Calculated properties

| Compound | Space group | Case | Functional | Remark | Result | experiment |
|---|---|---|---|---|---|---|
| CdCsLuTe₃ | No. 63 | - | HSE06 hybrid DFT | - | computed electronic band gap 2.3 eV | - |
| Co₈Fe₃Mn₂Si₃ | No. 221 | - | r2SCAN meta-GGA | - | largest local moment 3.36 μB; net magnetization 1.71 T; spin polarization ratio at the Fermi energy (absolute value) 100 %; ferromagnetic stabilization energy relative to the lowest competing magnetic order 116 meV per magnetic atom | - |
| chalcopyrite BCuS₂ | - | - | GGA-PBEsol | - | total magnetic moment per atom 0.0 μB/atom | - |
| Ca₂LaTl | No. 123 | - | r2SCAN meta-GGA | - | total magnetic moment per atom 0.0 μB/atom | - |
| AgAl₃Te₅ | No. 9 | - | r2SCAN meta-GGA | - | E_f -0.5 eV atom⁻¹ | - |
| As₂NdRh₂ | No. 129 | - | r2SCAN meta-GGA | - | density 9.15 g/cm3; ΔE vs. competing phases 9 meV atom⁻¹; density of states at the Fermi level 0.55 per eV per atom | - |
| Cl₃CrSV | No. 15 | - | r2SCAN+U+rVV10 | - | V/N 19 Å³ per atom | - |
| thallium indium disulfide | No. 140 | - | HSEsol | - | total magnetic moment per atom 0.0 μB/atom | - |
| As₃IrSi₅ | No. 1 | - | DFT-LDA | - | V/N 18 Å³ per atom | - |
| lithium lanthanum orthosilicate | No. 14 | - | HSE06 hybrid DFT | - | computed direct gap Eg^dir 6.76 eV | - |
| CoThI6 | P-31c | - | r2SCAN+U | - | V/N 43 Å³ per atom | - |
| B₂Be₃Os | No. 44 | - | r2SCAN meta-GGA | - | total magnetic moment per atom 0.0 μB/atom | - |
| chalcopyrite-type CuN₂P | - | - | GGA-PBE | - | computed electronic band gap 1.8 eV | - |
| Ca₂O₄V | No. 64 | double counting: following, kelvin: 600 | PBEsol+DMFT at 600 K | - | DMFT magnetic-ion character of the band-edge states (lesser of the two edge values, 0 if there is no gap or a broad band defines it) 0.0 % | - |
| AlNdO₂S | No. 59 | - | GGA-PBE | 4f moments left out | total magnetic moment per atom 0.0 μB/atom | - |
| cadmium silicon arsenide | No. 21 | - | HSE06 hybrid DFT | - | computed direct gap Eg^dir 1.15 eV | CdSiAs2 (chalcopyrite, I-42d): band gap = 1.6 eV (298 K) |
| KNiBrCl2 | P4/mmm | - | r2SCAN+U+rVV10 | - | total magnetic moment per atom 0.0 μB/atom | - |
| Mn₅PtSn₂ | No. 123 | - | GGA-PBE | - | V/N 15 Å³ per atom | - |
| Cs₂Se₄Si | No. 12 | - | DD-RSH-CAM with spin-orbit coupling | - | computed minimum direct energy gap less the fundamental gap with the dielectric-dependent range-separated hybrid DD-RSH-CAM 0.04 eV | - |
| lithium nickel oxide | No. 13 | - | r2SCAN+U | - | E_f -1.5 eV atom⁻¹ | LiNiO2 (R-3m): formation enthalpy = -593.2 kJ/mol (powder, 298 K, high-temperature oxide melt drop solution calorimetry) |
| LiMgRhZr | No. 216 | - | r2SCAN meta-GGA | - | E_f -0.4 eV atom⁻¹ | - |
| CoGa3 | P42/mnm | - | r2SCAN meta-GGA | - | density 7.28 g/cm3; ΔE vs. competing phases -31 meV atom⁻¹; E_coh per atom 3.50 eV atom⁻¹; density of states at the Fermi level 0.20 per eV per atom | - |
| CuMn₄P₄Rb₃ | No. 139 | - | r2SCAN meta-GGA | - | V/N 23 Å³ per atom | - |
| cerium dodecaboride | No. 225 | - | r2SCAN meta-GGA | - | V/N 8 Å³ per atom | - |